Computed values

beta-lutetium pyrosilicate, +2% (001) biaxial strain by HSE06@PBE → calculated band gap 6.3 eV; vs expt.: unstrained Lu2Si2O7 (C2/m): optical gap = 7.15 eV (10 K, exciton peak in synchrotron VUV luminescence excitation)
SnZrSr2O6 (P4/m) by HSE06@PBE → calculated band gap 5.2 eV
Al6Mg4O12S (I-43m) by PBE0@PBE → calculated band gap 6.0 eV
YInN2 (I41/amd) by PBE → calculated band gap 1.1 eV
orthorhombic copper germanium selenide (Imm2), -0.5% (001) biaxial strain by PBE → calculated band gap 0.0 eV; vs expt.: unstrained Cu2GeSe3 (Imm2): band gap = 0.78 eV (direct)
ordered Si0.5Ge0.3Sn0.2 (R3m), uniaxial strain ε = -1.2% along [0001] by r2SCAN → calculated band gap 0.0 eV
diamond cubic Si (Fd-3m) by MS2 → calculated band gap 1.1 eV; vs expt.: band gap = 1.12 eV (adamantine, 300 K)
ordered W0.5Mo0.5N (P3m1), uniaxial strain ε = +2.4% along [11-20] by PBEsol → calculated band gap 0.0 eV